Relaxed structures from a DFT study of interstitial Pd in CdSe (P63mc)

They can include metastable forms and reference structures, such as a clean host or a free molecule. Learned potentials proposed many of the starting structures, and made any amorphous part.

A periodic cell (Cd24PdSe24, charge +2), relaxed in r2SCAN+rVV10 with forces of up to 0.17 eV/Å left:
49
Lattice="8.6326 0 -7.0431 -4.3163 7.476 -7.0431 4.3163 7.476 7.0431" pbc="T T T"
Pd 4.367 7.5 -11.399
Se 6.499 8.73 -7.892
Se 4.317 4.965 -7.84
Se 2.153 8.736 -7.845
Cd 2.163 6.235 -7.018
Cd 6.487 6.238 -7.042
Cd 4.342 9.97 -7.047
Se 6.506 13.716 -4.452
Se 4.294 2.531 -4.399
Se 8.627 2.49 -4.429
Se -2.155 6.226 -4.443
Se 6.434 6.235 -4.406
Se 2.105 6.26 -4.384
Se 8.647 9.926 -4.408
Se 0.074 10.008 -4.41
Se 4.356 9.987 -4.406
Cd 2.15 1.261 -3.527
Cd 0.055 4.895 -3.454
Cd 4.269 5.024 -3.5
Cd 8.579 5.068 -3.465
Cd 2.206 8.737 -3.491
Cd 6.48 8.709 -3.501
Cd -1.998 8.809 -3.454
Cd 6.304 1.266 -3.386
Cd 8.589 12.297 -3.379
Cd 4.254 12.415 -3.44
Se 2.168 1.26 -0.894
Se 4.316 4.995 -0.871
Se 8.631 4.982 -0.856
Se 2.167 8.723 -0.868
Se 6.477 8.714 -0.871
Se 10.788 8.721 -0.89
Se 0.017 12.456 -0.889
Se 0.003 4.983 -0.848
Se 4.333 12.462 -0.842
Cd 10.807 6.231 -0.068
Cd 2.155 13.727 -0.062
Cd -0.002 2.475 -0.049
Cd 4.293 2.515 -0.005
Cd 2.166 6.239 -0.001
Cd 6.467 6.231 -0.002
Cd 8.632 9.927 0.01
Cd 0.023 9.978 -0.002
Cd 4.325 9.953 -0.002
Se 2.151 6.168 2.639
Se 6.521 6.249 2.638
Se 4.296 9.936 2.634
Cd 4.35 5.018 3.526
Cd 2.16 8.66 3.52

A periodic cell (Cd24PdSe24, charge +2, atomic moments summing to 1.5 μB), relaxed in r2SCAN+rVV10 with forces of up to 0.10 eV/Å left:
49
Lattice="8.6326 0 -7.0431 -4.3163 7.476 -7.0431 4.3163 7.476 7.0431" pbc="T T T"
Pd 4.321 7.478 -11.426
Se 2.151 8.731 -7.854
Se 6.48 8.735 -7.851
Se 4.306 4.962 -7.845
Cd 2.157 6.235 -7.02
Cd 6.46 6.234 -7.034
Cd 4.313 9.976 -7.022
Se 4.278 2.526 -4.407
Se 8.644 2.483 -4.448
Se -2.152 6.247 -4.426
Se 6.47 6.207 -4.399
Se 2.146 6.27 -4.388
Se 8.64 9.922 -4.406
Se 0.061 10 -4.41
Se 4.359 9.983 -4.389
Se 6.486 13.704 -4.436
Cd 4.297 5.015 -3.501
Cd 2.202 8.746 -3.495
Cd 6.48 8.693 -3.498
Cd 6.317 1.325 -3.394
Cd 0.123 4.915 -3.443
Cd 8.637 5.097 -3.446
Cd -1.991 8.816 -3.391
Cd 8.647 12.286 -3.384
Cd 4.22 12.411 -3.438
Se 2.165 1.248 -0.89
Se 4.305 4.986 -0.874
Se 2.159 8.721 -0.869
Se 6.472 8.711 -0.872
Se 10.779 8.713 -0.896
Se 0.013 12.451 -0.887
Se -0.021 4.991 -0.845
Se 8.625 4.979 -0.846
Se 4.332 12.457 -0.838
Cd -0.007 2.472 -0.089
Cd 10.808 6.224 -0.078
Cd 2.157 13.71 -0.067
Cd 4.291 2.511 -0.007
Cd 2.157 6.236 -0.018
Cd 6.452 6.228 -0.016
Cd 4.32 9.946 -0.015
Cd 8.629 9.922 -0.001
Cd 0.03 9.979 0
Se 2.175 6.187 2.625
Se 6.508 6.253 2.627
Se 4.289 9.973 2.629
Cd 4.355 5.011 3.52
Cd 2.169 8.674 3.509
Cd 6.449 8.733 3.517

A periodic cell (Cd24PdSe24, charge +4), relaxed in r2SCAN+rVV10 with forces of up to 0.15 eV/Å left:
49
Lattice="8.6326 0 -7.0431 -4.3163 7.476 -7.0431 4.3163 7.476 7.0431" pbc="T T T"
Pd 4.35 7.488 -13.131
Se 4.462 4.878 -7.863
Se 2.001 8.678 -7.886
Se 6.535 8.926 -7.868
Cd -1.703 6.094 -7.151
Cd 6.151 13.421 -7.158
Cd 8.563 2.964 -7.144
Cd 2.363 6.218 -7.082
Cd 6.411 6.439 -7.078
Cd 4.207 9.814 -7.082
Cd 4.401 2.401 -6.894
Cd -0.095 9.98 -6.896
Cd 8.719 10.095 -6.893
Se 8.634 2.086 -4.627
Se -2.459 6.483 -4.621
Se 6.892 13.898 -4.633
Se 2.185 6.331 -4.466
Se 6.381 6.252 -4.459
Se 4.391 9.903 -4.46
Se 4.21 2.516 -4.283
Se 8.717 9.876 -4.282
Se 0.107 10.082 -4.285
Cd 0.327 4.851 -3.529
Cd 4.273 5.023 -3.479
Cd 8.58 5.359 -3.521
Cd 6.51 8.708 -3.462
Cd 2.224 8.752 -3.452
Cd 4.003 12.235 -3.508
Cd 2.09 1.257 -3.367
Cd 6.328 1.308 -3.427
Cd 10.855 8.636 -3.377
Cd -1.994 8.86 -3.409
Cd 8.71 12.307 -3.405
Cd 0.06 12.548 -3.381
Se 8.382 4.808 -0.988
Se -0.017 5.329 -0.997
Se 4.625 12.319 -0.993
Se 4.211 4.934 -0.856
Se 6.611 8.66 -0.843
Se 2.184 8.854 -0.833
Se 1.96 1.189 -0.67
Se 10.978 8.586 -0.675
Se 0.071 12.691 -0.686
Cd 6.337 6.199 0.003
Cd 2.216 6.377 0.022
Cd 4.445 9.854 0.025
Se 2.215 6.187 2.663
Se 6.487 6.307 2.657
Se 4.279 9.941 2.669

A periodic cell (Cd24PdSe24), relaxed in r2SCAN+rVV10 with forces of up to 0.24 eV/Å left:
49
Lattice="8.6326 0 -7.0431 -4.3163 7.476 -7.0431 4.3163 7.476 7.0431" pbc="T T T"
Pd 4.387 7.541 -11.732
Cd 4.339 4.999 -10.542
Se 4.312 4.973 -7.913
Se 2.14 8.713 -7.927
Se 6.487 8.724 -7.893
Cd 2.135 6.21 -7.083
Cd 6.484 6.218 -7.082
Cd 4.297 9.963 -7.089
Cd 8.635 2.402 -6.994
Cd 6.52 13.724 -7.039
Se 4.316 2.482 -4.424
Se 8.632 2.614 -4.378
Se -2.052 6.174 -4.416
Se 2.184 6.227 -4.433
Se 6.464 6.249 -4.431
Se -0.013 9.958 -4.426
Se 4.303 9.96 -4.437
Se 8.636 9.994 -4.406
Se 6.413 13.663 -4.415
Cd 2.146 8.718 -3.559
Cd 6.471 8.744 -3.562
Cd 6.465 1.262 -3.52
Cd 0.129 4.908 -3.477
Cd 4.335 4.972 -3.548
Cd 8.644 5.147 -3.474
Cd -2.127 8.729 -3.472
Cd 4.232 12.413 -3.5
Se 2.16 1.242 -0.924
Se -0.001 4.919 -0.861
Se 4.309 4.977 -0.905
Se 8.654 4.997 -0.863
Se 2.151 8.714 -0.912
Se 6.472 8.72 -0.916
Se 10.786 8.72 -0.915
Se -0.01 12.44 -0.929
Se 4.268 12.472 -0.878
Cd 4.315 9.967 -0.053
Cd 4.301 2.487 -0.023
Cd 2.14 6.224 -0.044
Cd 6.467 6.226 -0.044
Cd 8.633 9.949 -0.022
Cd 0.018 9.974 0.001
Cd 2.085 13.732 0.008
Se 6.459 6.225 2.6
Se 2.176 6.263 2.601
Se 4.328 9.947 2.592
Cd 4.306 4.976 3.477
Cd 2.164 8.749 3.493
Cd 6.476 8.705 3.486

A periodic cell (Cd24PdSe24, charge +1, atomic moments summing to 0.8 μB), relaxed in r2SCAN+rVV10:
49
Lattice="8.6326 0 -7.0431 -4.3163 7.476 -7.0431 4.3163 7.476 7.0431" pbc="T T T"
Pd 4.348 7.51 -11.508
Se 4.308 4.965 -7.885
Se 2.144 8.725 -7.885
Se 6.49 8.724 -7.907
Cd 6.474 6.225 -7.072
Cd 4.324 9.969 -7.081
Cd 2.158 6.229 -7.042
Se -2.115 6.2 -4.452
Se 6.46 13.68 -4.471
Se 4.307 2.524 -4.427
Se 8.63 2.55 -4.438
Se 2.127 6.249 -4.406
Se 6.44 6.245 -4.433
Se 8.654 9.944 -4.433
Se 0.051 9.999 -4.435
Se 4.347 9.982 -4.435
Cd 0.066 4.898 -3.489
Cd 4.291 5.011 -3.533
Cd 8.602 5.097 -3.506
Cd 2.196 8.738 -3.54
Cd 6.488 8.725 -3.544
Cd -2.027 8.788 -3.474
Cd 4.248 12.414 -3.477
Cd 6.347 1.257 -3.442
Cd 8.605 12.343 -3.441
Se 2.154 1.246 -0.925
Se -0.01 4.973 -0.877
Se 4.308 4.985 -0.899
Se 8.627 4.98 -0.891
Se 2.159 8.722 -0.906
Se 6.473 8.715 -0.908
Se 10.785 8.718 -0.92
Se 0.006 12.453 -0.928
Se 4.324 12.464 -0.873
Cd -0.007 2.465 -0.055
Cd 10.802 6.226 -0.087
Cd 2.143 13.713 -0.068
Cd 4.281 2.501 -0.033
Cd 2.153 6.234 -0.046
Cd 6.465 6.228 -0.044
Cd 8.631 9.929 -0.024
Cd 0.021 9.98 -0.029
Cd 4.319 9.956 -0.046
Se 2.162 6.203 2.601
Se 6.511 6.246 2.601
Se 4.312 9.941 2.596
Cd 4.345 5.014 3.477
Cd 2.171 8.689 3.485
Cd 6.477 8.731 3.478

A periodic cell (Cd24PdSe24, charge +3, atomic moments summing to 0.8 μB), relaxed in r2SCAN+rVV10 with forces of up to 0.11 eV/Å left:
49
Lattice="8.6326 0 -7.0431 -4.3163 7.476 -7.0431 4.3163 7.476 7.0431" pbc="T T T"
Pd 4.44 7.586 -13.105
Cd 4.416 4.875 -10.451
Se 4.406 4.872 -7.856
Se 2.068 8.715 -7.9
Se 6.485 8.812 -7.848
Cd 6.322 13.479 -7.17
Cd 2.328 6.258 -7.064
Cd 4.244 9.915 -7.051
Cd 6.401 6.334 -6.981
Cd 4.393 2.397 -6.891
Cd -0.067 9.947 -6.928
Se -2.35 6.469 -4.557
Se 6.993 13.993 -4.636
Se 8.687 2.459 -4.486
Se 6.414 6.224 -4.368
Se 2.138 6.279 -4.448
Se 4.406 9.904 -4.422
Se 4.229 2.494 -4.273
Se 8.709 9.921 -4.318
Se 0.105 10.021 -4.32
Cd 0.031 5.009 -3.639
Cd 8.596 5.038 -3.578
Cd 6.438 1.394 -3.453
Cd 4.251 5.007 -3.483
Cd 2.236 8.712 -3.475
Cd 6.552 8.701 -3.452
Cd 2.071 1.28 -3.369
Cd 10.825 8.655 -3.39
Cd -2.039 8.884 -3.397
Cd 3.94 12.218 -3.442
Se -0.045 5.298 -1.021
Se 8.496 4.896 -0.943
Se 4.561 12.35 -0.931
Se 4.237 4.924 -0.848
Se 6.586 8.675 -0.827
Se 2.209 8.793 -0.849
Se 0.061 12.481 -0.849
Se 1.986 1.179 -0.665
Se 10.98 8.645 -0.695
Cd -0.022 2.932 -0.095
Cd 2.424 13.492 -0.134
Cd 6.383 6.19 -0.018
Cd 2.195 6.319 0.019
Cd 4.42 9.864 0.058
Cd 0.055 9.972 0.088
Se 6.48 6.321 2.645
Se 2.155 6.214 2.66
Se 4.262 9.987 2.697
Cd 4.333 5.042 3.524

A periodic cell (Cd24PdSe24, charge +2, atomic moments summing to 1.5 μB), relaxed in r2SCAN+rVV10:
49
Lattice="8.6326 0 -7.0431 -4.3163 7.476 -7.0431 4.3163 7.476 7.0431" pbc="T T T"
Cd 4.362 4.971 -10.568
Se 2.16 8.726 -7.985
Se 6.561 8.689 -7.97
Se 4.38 4.93 -7.929
Cd 2.148 6.031 -7.212
Cd 4.5 10.058 -7.222
Cd 6.513 13.711 -7.057
Cd 6.483 6.231 -7.028
Cd 8.63 9.993 -6.989
Pd 2.978 8.247 -5.696
Se 4.327 2.472 -4.393
Se 8.64 2.514 -4.409
Se 6.502 6.224 -4.403
Se -2.158 6.26 -4.421
Se 2.197 6.258 -4.412
Se 4.342 9.901 -4.422
Se -0.016 10.027 -4.41
Se 8.657 9.967 -4.369
Se 6.477 13.614 -4.404
Cd 6.507 1.183 -3.725
Cd -2.156 8.744 -3.569
Cd 4.244 12.486 -3.579
Cd 2.174 1.246 -3.494
Cd -0.061 5.023 -3.493
Cd 4.382 4.956 -3.548
Cd 8.662 4.998 -3.526
Cd 6.551 8.681 -3.505
Cd 1.973 8.837 -3.218
Se 2.177 1.245 -0.865
Se 0.011 4.998 -0.876
Se 4.305 4.98 -0.915
Se 8.625 5.048 -0.878
Se 6.487 8.721 -0.879
Se 10.828 8.712 -0.877
Se 0.014 12.445 -0.87
Se 4.258 12.42 -0.935
Se 2.19 8.712 -0.696
Cd 0.02 2.503 -0.024
Cd 4.309 2.51 -0.013
Cd 2.168 6.167 0.045
Cd 6.426 6.235 -0.008
Cd 8.667 9.916 -0.003
Cd 2.142 13.718 -0.009
Cd 4.386 9.975 0.056
Se 6.434 6.251 2.624
Se 2.16 6.269 2.665
Se 4.37 10.029 2.677
Cd 4.29 5.029 3.548
Cd 2.209 8.757 3.525

A periodic cell (Cd24PdSe24, charge +2, atomic moments summing to 1.5 μB), relaxed in r2SCAN+rVV10:
49
Lattice="8.6326 0 -7.0431 -4.3163 7.476 -7.0431 4.3163 7.476 7.0431" pbc="T T T"
Cd 2.177 8.593 -10.681
Cd 6.457 8.702 -10.588
Se 4.346 4.878 -7.896
Se 6.542 8.634 -7.947
Se 2.145 8.678 -7.914
Cd 2.101 5.982 -7.206
Cd 4.5 10.021 -7.172
Cd 8.625 2.441 -7.032
Cd 6.456 6.177 -7.002
Cd 8.62 9.941 -6.979
Cd 6.487 13.667 -7.02
Pd 3.056 8.135 -5.663
Se 4.318 2.399 -4.354
Se 8.608 2.453 -4.378
Se -2.194 6.215 -4.401
Se 2.16 6.182 -4.399
Se 6.475 6.162 -4.376
Se 4.335 9.845 -4.388
Se 8.647 9.911 -4.358
Se -0.042 9.976 -4.401
Se 6.455 13.559 -4.37
Cd 4.214 12.441 -3.558
Cd 4.347 4.892 -3.532
Cd 8.639 4.938 -3.502
Cd -0.116 4.953 -3.474
Cd 6.55 8.619 -3.481
Cd 8.655 12.383 -3.493
Cd -0.05 12.451 -3.479
Cd 1.938 8.755 -3.237
Se 2.145 1.188 -0.851
Se -0.023 4.934 -0.859
Se 4.277 4.931 -0.899
Se 8.607 4.997 -0.855
Se 6.479 8.665 -0.856
Se 10.803 8.66 -0.858
Se -0.021 12.395 -0.853
Se 4.218 12.355 -0.917
Se 2.163 8.651 -0.709
Cd 4.269 2.464 -0.001
Cd 6.403 6.177 0.006
Cd 8.652 9.864 0.039
Cd 2.108 13.66 0.009
Cd 2.132 6.115 0.055
Cd 4.358 9.899 0.053
Se 6.406 6.198 2.639
Se 2.132 6.208 2.676
Se 4.34 9.97 2.677
Cd 2.19 8.692 3.544
Cd 6.457 8.672 3.561

A periodic cell (Cd24PdSe24, charge +1, atomic moments summing to 0.8 μB), relaxed in r2SCAN+rVV10 with forces of up to 0.16 eV/Å left:
49
Lattice="8.6326 0 -7.0431 -4.3163 7.476 -7.0431 4.3163 7.476 7.0431" pbc="T T T"
Cd 4.32 5.02 -10.579
Cd 6.433 8.739 -10.563
Se 4.305 5.053 -7.944
Se 2.122 8.722 -7.935
Se 6.459 8.757 -7.915
Cd 4.424 2.579 -7.153
Cd 6.468 6.266 -7.059
Cd 4.277 9.978 -7.079
Cd 8.561 2.556 -6.984
Cd -2.181 6.202 -6.976
Cd 2.134 6.236 -7.025
Cd 0.035 10.007 -6.991
Se 4.213 2.532 -4.383
Se 8.568 2.515 -4.354
Se -2.138 6.236 -4.352
Se 6.461 6.211 -4.413
Se 2.156 6.27 -4.396
Se -0.019 9.965 -4.361
Se 4.3 9.967 -4.426
Se 8.727 10 -4.416
Se 6.463 13.703 -4.408
Cd 6.52 8.751 -3.784
Cd 6.42 1.222 -3.53
Cd 0.034 5.028 -3.488
Cd 4.282 5.038 -3.49
Cd 8.62 5.013 -3.491
Cd 2.151 8.744 -3.506
Cd -0.005 12.438 -3.481
Cd 4.334 12.437 -3.53
Cd 2.176 1.053 -3.18
Se 6.48 8.684 -1.058
Se -0.008 5.012 -0.856
Se 4.319 5.001 -0.856
Se 8.598 5.003 -0.86
Se 2.133 8.702 -0.869
Se 10.812 8.712 -0.904
Se -0.016 12.485 -0.852
Se 4.29 12.512 -0.894
Se 2.13 1.271 -0.654
Cd 4.212 10.032 -0.088
Cd 2.159 6.212 0.031
Cd 10.757 6.222 0
Cd 6.459 6.265 0.031
Cd -0.008 9.991 -0.018
Pd 6.477 9.397 1.285
Se 2.165 6.207 2.663
Se 6.47 6.186 2.683
Se 4.411 10.007 2.669
Cd 2.218 8.686 3.493

A periodic cell (Cd24PdSe24, charge +1, atomic moments summing to 0.8 μB), relaxed in r2SCAN+rVV10:
49
Lattice="8.6326 0 -7.0431 -4.3163 7.476 -7.0431 4.3163 7.476 7.0431" pbc="T T T"
Cd 2.212 8.694 -10.558
Se 4.389 4.943 -7.902
Se 2.169 8.723 -7.919
Se 6.477 8.711 -7.929
Cd 4.329 9.971 -7.061
Cd -2.252 6.307 -6.972
Cd 6.608 6.29 -6.962
Cd 0.022 9.978 -7.022
Cd 6.535 13.666 -7.046
Cd 4.427 2.403 -6.936
Cd 2.235 6.323 -6.922
Se 8.661 2.484 -4.39
Se -2.15 6.214 -4.36
Se 6.493 6.222 -4.359
Se 0.028 9.961 -4.389
Se 4.334 9.966 -4.42
Se 8.672 9.953 -4.414
Se 6.522 13.697 -4.407
Se 4.352 2.467 -4.333
Se 2.181 6.231 -4.322
Cd 6.502 8.743 -3.571
Cd 0.036 12.457 -3.551
Cd 4.372 12.45 -3.556
Cd 2.182 1.229 -3.503
Cd 0.01 4.975 -3.516
Cd 4.342 4.964 -3.504
Cd 8.673 4.973 -3.537
Cd -2.128 8.718 -3.534
Cd 2.19 8.744 -3.511
Cd 8.642 12.423 -3.508
Pd 6.438 11.257 -1.091
Se 2.181 1.27 -0.866
Se 0.01 4.961 -0.873
Se 4.34 4.994 -0.866
Se 8.69 4.976 -0.895
Se 2.166 8.701 -0.873
Se 6.503 8.681 -0.904
Se 10.834 8.678 -0.881
Se 0.046 12.426 -0.904
Se 4.272 12.518 -0.888
Cd 0.013 2.477 0.019
Cd 6.532 6.124 0.038
Cd 2.171 6.211 0.008
Cd 0.01 9.95 -0.009
Cd 4.258 9.93 0.082
Se 2.19 6.22 2.642
Se 6.517 6.23 2.652
Se 4.339 9.956 2.691
Cd 2.174 8.697 3.522

A periodic cell (Cd24PdSe24), relaxed in r2SCAN+rVV10 with forces of up to 0.21 eV/Å left:
49
Lattice="8.6326 0 -7.0431 -4.3163 7.476 -7.0431 4.3163 7.476 7.0431" pbc="T T T"
Cd 4.327 5.02 -10.543
Cd 2.167 8.71 -10.506
Cd 6.572 8.792 -10.266
Se 4.283 4.98 -7.903
Se 2.085 8.74 -7.866
Se 6.433 8.704 -7.713
Cd 6.438 6.162 -6.972
Cd 2.153 6.254 -7.01
Cd -0.16 9.866 -6.958
Cd 4.228 9.99 -6.996
Cd 8.637 9.961 -6.977
Cd 6.484 13.712 -7.012
Pd -2.729 8.426 -5.805
Se 8.644 2.444 -4.361
Se 4.374 2.509 -4.437
Se 2.186 6.239 -4.371
Se -2.175 6.284 -4.373
Se 4.338 9.979 -4.358
Se 6.478 13.713 -4.378
Se 6.485 6.199 -4.338
Se 0.04 9.978 -4.323
Se 8.635 9.991 -4.347
Cd 0.001 5.032 -3.55
Cd 4.313 4.965 -3.472
Cd 8.673 4.952 -3.524
Cd 2.196 8.73 -3.495
Cd 6.489 8.708 -3.507
Cd 4.333 12.473 -3.496
Se 2.16 1.222 -1.163
Se -0.028 5.012 -0.896
Se 8.65 4.976 -0.876
Se 2.122 8.693 -0.858
Se 6.439 8.682 -0.858
Se 10.741 8.701 -0.902
Se -0.045 12.41 -0.89
Se 4.33 12.45 -0.861
Se 4.29 4.897 -0.839
Cd -0.061 2.526 -0.132
Cd 2.132 13.638 -0.104
Cd 2.163 6.198 -0.007
Cd 6.454 6.162 -0.04
Cd 4.275 9.952 -0.032
Cd 8.6 9.957 -0.035
Se 2.169 6.226 2.634
Se 6.493 6.2 2.606
Se 4.262 10.012 2.609
Cd 6.47 8.748 3.192
Cd 4.331 5.007 3.514
Cd 2.151 8.706 3.51

A periodic cell (Cd24PdSe24, charge +3, atomic moments summing to 0.8 μB), relaxed in r2SCAN+rVV10 with forces of up to 0.13 eV/Å left:
49
Lattice="8.6326 0 -7.0431 -4.3163 7.476 -7.0431 4.3163 7.476 7.0431" pbc="T T T"
Pd 4.333 7.591 -13.073
Cd 4.376 4.885 -10.466
Se 4.398 4.827 -7.866
Se 2.073 8.691 -7.896
Se 6.472 8.816 -7.86
Cd 6.332 13.432 -7.197
Cd 2.333 6.225 -7.086
Cd 4.232 9.918 -7.056
Cd 6.341 6.347 -7.01
Cd -0.099 9.889 -6.974
Cd 4.392 2.361 -6.863
Cd 8.693 9.918 -6.941
Se -2.471 6.513 -4.606
Se 6.868 13.953 -4.6
Se 2.184 6.316 -4.463
Se 8.663 2.484 -4.445
Se 6.428 6.26 -4.393
Se 4.432 9.94 -4.428
Se 0.111 9.992 -4.362
Se 4.218 2.52 -4.251
Se 8.744 9.917 -4.306
Cd 8.6 5.085 -3.572
Cd 0.241 4.911 -3.54
Cd 4.29 5.042 -3.474
Cd 6.568 8.727 -3.455
Cd 2.258 8.75 -3.473
Cd 4.097 12.311 -3.515
Cd 2.073 1.261 -3.381
Cd 6.419 1.389 -3.446
Cd -2.034 8.886 -3.409
Cd 10.854 8.666 -3.336
Se -0.048 5.334 -0.988
Se 4.538 12.392 -0.954
Se 8.467 4.903 -0.944
Se 2.234 8.792 -0.851
Se 0.043 12.409 -0.872
Se 4.222 4.897 -0.842
Se 6.587 8.667 -0.831
Se 1.931 1.178 -0.679
Se 10.992 8.639 -0.63
Cd 2.367 13.476 -0.151
Cd -0.012 2.974 -0.042
Cd 6.351 6.189 -0.009
Cd 2.217 6.33 0.043
Cd 4.441 9.908 0.013
Se 6.499 6.308 2.648
Se 2.183 6.232 2.688
Se 4.268 9.977 2.665
Cd 4.356 4.998 3.5

A periodic cell (Cd24PdSe24, charge +2, atomic moments summing to 1.5 μB), relaxed in r2SCAN+rVV10 with forces of up to 0.13 eV/Å left:
49
Lattice="8.6326 0 -7.0431 -4.3163 7.476 -7.0431 4.3163 7.476 7.0431" pbc="T T T"
Cd 6.463 8.763 -10.54
Pd 2.167 5.296 -9.158
Se 4.265 4.979 -7.886
Se 2.092 8.779 -7.902
Se 6.442 8.755 -7.909
Cd -2.16 6.322 -7.067
Cd 4.278 9.977 -7.061
Cd 8.618 2.492 -6.981
Cd 6.464 6.322 -6.981
Cd 8.616 9.941 -7.006
Cd 2.082 6.467 -6.701
Se 4.304 2.522 -4.41
Se 8.615 2.501 -4.351
Se 6.457 6.247 -4.365
Se -2.103 6.281 -4.425
Se 4.293 9.898 -4.42
Se 8.639 9.91 -4.369
Se -0.012 9.979 -4.364
Se 6.466 13.732 -4.41
Se 2.133 6.226 -4.183
Cd 4.154 12.374 -3.681
Cd 8.808 12.389 -3.639
Cd 2.157 1.307 -3.5
Cd 6.444 1.301 -3.504
Cd 4.356 4.972 -3.463
Cd 8.617 4.998 -3.503
Cd 6.458 8.735 -3.478
Cd 10.808 8.685 -3.487
Cd -0.028 12.456 -3.494
Cd -0.052 4.941 -3.434
Cd 2.122 8.771 -3.442
Se 2.151 1.307 -0.867
Se 6.456 8.714 -0.852
Se 4.327 12.411 -0.896
Se -0.093 4.979 -0.814
Se 4.271 5.025 -0.84
Se 8.598 4.996 -0.847
Se 2.131 8.712 -0.821
Se 10.799 8.706 -0.834
Se 0.06 12.43 -0.843
Cd 10.811 6.178 -0.141
Cd 2.091 6.216 0.03
Cd 6.435 6.231 0.023
Cd 4.3 9.894 0.039
Cd 8.622 9.905 0
Cd 4.276 2.568 0.053
Se 2.145 6.215 2.671
Se 6.416 6.287 2.668
Se 4.295 9.976 2.665

A periodic cell (Cd24PdSe24, charge +2, atomic moments summing to 1.5 μB), relaxed in r2SCAN+rVV10 with forces of up to 0.16 eV/Å left:
49
Lattice="8.6326 0 -7.0431 -4.3163 7.476 -7.0431 4.3163 7.476 7.0431" pbc="T T T"
Cd 4.29 4.994 -10.537
Cd 2.151 8.724 -10.494
Cd 6.492 8.711 -10.515
Se 4.288 4.992 -7.88
Se 2.155 8.715 -7.865
Se 6.484 8.737 -7.863
Cd 6.511 6.192 -7.245
Cd 4.29 2.506 -7.032
Cd 8.624 2.466 -6.99
Cd -2.195 6.222 -6.971
Cd 2.148 6.238 -6.975
Cd 0.006 9.915 -6.982
Cd 4.304 9.927 -7.003
Cd 8.627 9.975 -6.951
Se 6.455 6.274 -4.471
Se 4.302 2.423 -4.386
Se 8.632 2.442 -4.351
Se -0.007 9.983 -4.351
Se 4.324 10.003 -4.367
Se -2.175 6.228 -4.33
Se 2.117 6.288 -4.33
Se 8.619 9.97 -4.32
Se 6.447 13.719 -4.35
Cd 8.751 4.932 -3.65
Cd 4.16 4.887 -3.629
Cd -0.025 4.983 -3.484
Cd 2.171 8.79 -3.472
Cd 6.458 8.756 -3.462
Cd 10.785 8.754 -3.47
Cd 2.13 1.305 -3.401
Cd -0.066 12.419 -3.396
Cd 4.373 12.44 -3.382
Pd 6.44 5.515 -2.122
Se 8.571 4.986 -0.857
Se 2.155 1.245 -0.78
Se 0.09 4.956 -0.83
Se 4.382 4.967 -0.826
Se 6.443 8.723 -0.809
Se 2.159 8.791 -0.838
Se 10.768 8.752 -0.837
Se -0.07 12.466 -0.774
Se 4.302 12.48 -0.766
Cd 2.183 6.328 0.003
Cd 10.774 6.307 0.072
Cd 4.312 9.999 0.082
Cd 6.531 6.401 0.442
Se 2.201 6.273 2.648
Se 4.311 9.975 2.712
Se 6.463 6.222 2.956

A periodic cell (Cd24PdSe24, charge +1, atomic moments summing to 0.8 μB), relaxed in r2SCAN+rVV10:
49
Lattice="8.6326 0 -7.0431 -4.3163 7.476 -7.0431 4.3163 7.476 7.0431" pbc="T T T"
Cd 4.341 5.028 -10.594
Cd 6.421 8.708 -10.511
Se 4.328 4.982 -7.943
Se 2.208 8.691 -7.895
Se 6.49 8.74 -7.882
Cd 2.177 6.192 -7.05
Cd 8.585 2.55 -7.006
Cd 6.455 6.248 -7.041
Cd -2.116 6.253 -7.048
Cd 4.341 9.956 -7.001
Cd 8.639 10.01 -7.027
Cd 0.162 9.84 -6.738
Se 4.352 2.472 -4.567
Se 8.624 2.505 -4.376
Se -2.129 6.261 -4.412
Se 2.136 6.286 -4.414
Se 6.533 6.263 -4.397
Se 4.299 9.995 -4.371
Se 8.614 10.006 -4.384
Se 6.484 13.739 -4.383
Se -0.015 9.993 -4.199
Cd 4.343 5.16 -3.598
Cd 6.47 1.268 -3.504
Cd 0.022 5.009 -3.504
Cd 8.659 4.976 -3.486
Cd 6.462 8.758 -3.533
Cd 10.76 8.754 -3.518
Cd 4.352 12.483 -3.517
Cd 2.185 8.735 -3.449
Pd 3.644 2.879 -2.265
Se 2.146 1.342 -0.851
Se -0.037 5.005 -0.875
Se 8.64 4.96 -0.855
Se 6.387 8.652 -0.886
Se 10.803 8.715 -0.877
Se 4.323 12.47 -0.883
Se 4.223 4.925 -0.83
Se 2.135 8.705 -0.826
Se 0.012 12.519 -0.833
Cd 8.574 9.93 -0.234
Cd 6.476 6.161 -0.024
Cd 10.773 6.241 0.027
Cd 4.275 9.983 -0.013
Cd 2.09 6.227 0.053
Se 6.474 6.185 2.62
Se 4.258 10.016 2.625
Se 2.146 6.26 2.681
Cd 6.314 8.638 3.42
Cd 4.292 5.052 3.579

A periodic cell (Cd24PdSe24, charge +1, atomic moments summing to 0.8 μB), relaxed in r2SCAN+rVV10 with forces of up to 0.14 eV/Å left:
49
Lattice="8.6326 0 -7.0431 -4.3163 7.476 -7.0431 4.3163 7.476 7.0431" pbc="T T T"
Cd 4.399 4.964 -10.557
Cd 2.215 8.707 -10.541
Se 4.329 4.964 -7.924
Se 2.147 8.695 -7.9
Se 6.435 8.691 -7.947
Cd 8.529 10.023 -7.154
Cd 2.149 6.184 -7.082
Cd -0.011 9.95 -7.052
Cd 4.302 9.97 -7.085
Cd 4.224 2.518 -6.972
Cd 8.653 2.485 -6.957
Cd 6.47 6.223 -7.024
Cd 6.459 13.647 -6.98
Se -2.126 6.238 -4.418
Se 2.201 6.223 -4.433
Se 6.467 6.242 -4.394
Se 8.682 9.889 -4.403
Se -0.017 10.03 -4.406
Se 4.405 10.01 -4.443
Se 4.372 2.496 -4.348
Se 8.663 2.54 -4.337
Se 6.529 13.671 -4.349
Cd 2.202 8.765 -3.837
Cd 2.233 1.266 -3.466
Cd 0.038 5.042 -3.533
Cd 4.337 4.987 -3.498
Cd 8.609 5.039 -3.492
Cd -2.145 8.721 -3.533
Cd 6.482 8.7 -3.478
Cd 4.344 12.464 -3.481
Cd 10.994 8.867 -3.178
Se 2.181 8.691 -1.101
Se -0.054 4.931 -0.895
Se 4.346 4.976 -0.858
Se 8.619 4.993 -0.862
Se 4.302 12.402 -0.852
Se -0.014 12.495 -0.924
Se 2.142 1.235 -0.839
Se 6.426 8.738 -0.845
Se 10.757 8.722 -0.654
Cd 2.126 6.062 -0.065
Cd 6.486 6.26 0.026
Cd 2.168 13.686 -0.013
Cd 4.227 9.916 0.066
Pd 1.651 8.429 1.259
Se 2.122 6.343 2.68
Se 6.536 6.27 2.661
Se 4.412 10.011 2.699
Cd 4.365 5.064 3.465
